DFT results

crystal  symmetry  system  functional  remark  result  experimental value
Al3P2Sb  Immm, no. 71  at the lattice parameters of Al3As2Sb  DFT (r2SCAN)  -  density of states within about 0.2 eV of the Fermi energy 0.245 states/eV per atom  -
Ru11Si5  Pm-3m  -  DFT (PBEsol)  -  calculated band-gap energy 0.00 eV  -
NpSi2  C2/c, no. 15  ε_biax = +4.5% in the (001) plane  DFT (LDA)  -  density of states within about 0.4 eV of the Fermi energy 2.055 states/eV per atom  -
HfRh5  Cmmm  -  MACE-MPA-0 (machine-learned potential)  -  bulk modulus 226 GPa  -
YbIn2O4  C2/m, no. 12  shear strain of +3% between the [0001] and [1-100] directions  DFT (PBEsol)  doubtful: it relaxed to a cell whose proportions differ from the given one's by over 8%; 4f levels left out  harmonic mean of the directional hole effective masses 1.585 m_0; strain energy per atom 1.326 meV atom⁻¹; τ_shear 0.984 GPa  -
HfFe4Ag  F-43m, no. 216  -  DFT (r2SCAN)  -  mass per unit volume 10.03 g/cc; average nearest-neighbor distance 2.586 angstrom; unit cell dimension a 6.963 angstrom; average nearest-neighbor distance at the 16-coordinate Ag site 2.921 angstrom  -
Ba2SrTlO  P4/mmm  -  MACE-MPA-0 (machine-learned potential)  -  bulk modulus 35 GPa  -
CrCoPt2  P4/mmm, no. 123  (001) plane strained biaxially by +4.5%, remaining dimensions unchanged  hybrid DFT (HSE06)  doubtful: the cells may be in different spin or electronic states, so their differences needn't come from the stated change  density of states within about 0.2 eV of the Fermi energy 0.683 states/eV per atom; spin polarization around the Fermi energy 7.14 %; largest on-site spin moment 3.676 μ_B; strain energy per atom 127.2 meV atom⁻¹; average in-plane stress (σxx + σyy)/2 (tensile > 0) 13.34 GPa  -
Mg6PbO8  Fm-3m, no. 225  -  vdW-DF-cx  -  modulus of rigidity (Hill average) 86.37 GPa; E_VRH 209.0 GPa; second-order elastic constant C11 207.6 GPa; second-order elastic constant C12 76.44 GPa; second-order elastic constant C44 103.9 GPa  -
RbCoS2  R-3m, no. 166  -  DFT (PBEsol)  -  modulus of rigidity (Hill average) 42.75 GPa; E_VRH 107.5 GPa; second-order elastic constant C11 154.0 GPa; second-order elastic constant C12 46.20 GPa; second-order elastic constant C13 39.16 GPa  -
BaSiAs2O8  C2/m, no. 12  -  DFT (PBEsol)  -  average electron effective mass 0.48 m_0  -
Ti2Sn  P63/mmc, no. 194  ε_biax = -1.2% in the (10-10) plane  hybrid DFT (HSE06)  -  volume 17.6 Å³/atom  unstrained Ti2Sn (P63/mmc): volume = 17.81 Å³/atom (diffraction)
FeRh4AuGa2  P4/mmm  +3% biaxial strain in the (001) plane, other dimensions held  DFT (r2SCAN)  -  density of states within about 0.2 eV of the Fermi energy 0.560 states/eV per atom; spin polarization around the Fermi energy -31.50 %; largest on-site spin moment 3.448 μ_B; orbital moment m_orb of the most strongly magnetic element 0.059 μ_B  -
C15 TiCr2  -  [111] axis strained uniaxially by +2.4%  DFT (PBEsol)  -  volume 13.1 Å³/atom  unstrained TiCr2 (P63/mmc): volume = 14.05 Å³/atom (diffraction)
Mg2LaTaO6  R-3, no. 148  [11-20] axis strained uniaxially by +1%  AM05  doubtful  average electron effective mass 1.43 m_0  -
BeCu3Te4  P-43m, no. 215  -  r²SCAN+D3(BJ)  -  E_f -0.11 eV per atom  -